Computed values

monoclinic RhCuTe4 in No. 10, at p = 4 GPa
functional: PBEsol
remark: without LO-TO splitting
highest optical phonon frequency at Γ: 220 cm⁻¹

trigonal In2AlAsSb2 in No. 156, +2% biaxial strain parallel to (0001)
functional: PET-OMat-S (machine-learned potential)
remark: without LO-TO splitting
highest optical phonon frequency at Γ: 326 cm⁻¹

Al4SiGe3P4 in Cm, -2% biaxial strain in the (001) plane
functional: HSE06
calculated lowest direct bandgap: 1.518 eV

triclinic SbP3O4F4 in No. 1
functional: rVV10
me*: 0.89 m_e

MgPdGa in I4mm
functional: MACE-MPA-0 (machine-learned potential)
polycrystalline shear modulus in the Voigt-Reuss-Hill approximation: 27.17 GPa
VRH Young's modulus: 72.73 GPa
C11: 93.56 GPa
C12: 79.55 GPa
C13: 64.03 GPa
C33: 81.90 GPa

monoclinic Li2TiCrS4 in No. 10
functional: r2SCAN
calculated bandgap energy: 0.00 eV

rhombohedral CaAgSeCl in No. 166
functional: rVV10
lowest ω_opt(Γ) (< 0 if imaginary): 49.86 cm⁻¹

ZrSn2S4Se2 in Cm
functional: rVV10
remark: without LO-TO splitting
highest optical phonon frequency at Γ: 310 cm⁻¹

kesterite CZTSe
functional: PET-OMat-S (machine-learned potential)
average lattice thermal conductivity at 300 K: 5.449 W/m-K
in-plane (⊥ c) lattice thermal conductivity at 300 K: 5.361 W/m-K
lattice thermal conductivity κL along c at 300 K: 5.625 W/m-K
average lattice thermal conductivity of the isotopically pure crystal at 300 K: 5.502 W/m-K
lab value: thermal conductivity = 3.2 W/(m K), thermal conductivity = 3.75 W/(m K) (at slightly above 300 K, on a pressed powder)

TaGa in Cmmm
functional: r²SCAN+rVV10
⟨vF⟩: 5.955 10⁵ m/s

Pt2ZnGa2 in P-3m1
functional: HSE12s
remark: without LO-TO splitting
highest optical phonon frequency at Γ: 227 cm⁻¹

MgGeO3 in C2/m
functional: HSE06
calculated lowest direct bandgap: 4.778 eV
lab value: MgGeO3 (Pbca): optical gap = 5.68 eV (polycrystal, 295 K, diffuse reflectance)

TaNi6Cd in P4/mmm, on the lattice of TaNi6In
functional: HISS+SOC
density of states within about 0.2 eV of the Fermi energy: 0.363 states/eV per atom

tetragonal Sr2K2NiO2S2 in No. 139
functional: HSE06
remark: doubtful
calculated bandgap energy: 1.21 eV

orthorhombic MgHg2Te3 in No. 44, at p = 2 GPa
functional: PBEsol
lowest ω_opt(Γ) (< 0 if imaginary): 19.12 cm⁻¹

B2 PdAl, +2.4% biaxial strain parallel to (001)
functional: r2SCAN
remark: doubtful: the k-mesh, or the interpolation on it, may be too coarse
density ρ: 7.670 g/cc
nearest-neighbor distance averaged over all atoms: 2.659 Å
shortest Pd–X distance (X in the first shell): 2.659 Å
longest Pd bond length in the first coordination shell: 2.659 Å
out-of-plane strain ε⊥ for the (001) orientation: -3.083 %
lab value: unstrained PdAl (cubic, Pm-3m): density = 7.812 g/cm³ (phase stable above 1128 K, X-ray)

Fe3CoSn8 in P422
functional: HSEsol
remark: doubtful: the cell isn't fully relaxed
calculated bandgap energy: 0.00 eV

cubic Mo3Ni in No. 223
functional: MACE-MPA-0 (machine-learned potential)
remark: without LO-TO splitting
highest optical phonon frequency at Γ: 207 cm⁻¹

Sc2Si3 in Fdd2
functional: r2SCAN
dimensionless electron–phonon coupling λel-ph: 0.372
mean free path of electrons at 300 K: 5.711 nm

cubic sodium auride (NaAu) in No. 225
functional: HSE06
calculated bandgap energy: 1.35 eV

tetragonal Ba2SrNBi in No. 123
functional: PBEsol
ΔEf: -0.86 eV atom⁻¹

Y3Au2Ge in P4/mmm
functional: MN15-L
density of states within about 0.2 eV of the Fermi energy: 0.801 states/eV per atom

hexagonal KRhO2 in No. 194
functional: WC
atomic volume: 12.4 A^3/atom

zinc-blende ZnS in No. 216, [001] axis strained uniaxially by +1%
functional: r2SCAN
density ρ: 4.125 g/cc
nearest-neighbor distance averaged over all atoms: 2.336 Å
shortest S–X distance (X in the first shell): 2.336 Å
longest S bond length in the first coordination shell: 2.336 Å
average Poisson strain: -0.370 %
lab value: unstrained ZnS (β, F-43m): density = 4.09 g/cm³ (300 K)

InBNP in Pmc21
functional: TASK
density of states within about 0.2 eV of the Fermi energy: 0.049 states/eV per atom

cubic Ga2Si2O7 in No. 227, lattice parameters set to In2Si2O7 values
functional: HSE06
calculated lowest direct bandgap: 3.026 eV

marcasite-type nickel diselenide
functional: PBEsol
ΔEf: -0.30 eV atom⁻¹
lab value: NiSe2 (Pa-3): formation enthalpy = -26 kcal/mol (298 K)

monoclinic CuPdAg4 in No. 12
functional: r2SCAN
density of states within about 0.2 eV of the Fermi energy: 0.285 states/eV per atom

triclinic CsGaGeSeS3 in No. 1
functional: HSE06
calculated lowest direct bandgap: 2.626 eV

CaGe2O5 in P-1
functional: SevenNet-l3i5+D3(BJ) (machine-learned potential)
ΔEf: -2.17 eV atom⁻¹

monoclinic Rb3Bi3Te2SSe3 in No. 8
functional: r2SCAN
remark: without LO-TO splitting
highest optical phonon frequency at Γ: 202 cm⁻¹

tetragonal ZnNbPt2 in No. 123, lattice parameters set to MgNbPt2 values
functional: r2SCAN
density of states within about 0.2 eV of the Fermi energy: 0.374 states/eV per atom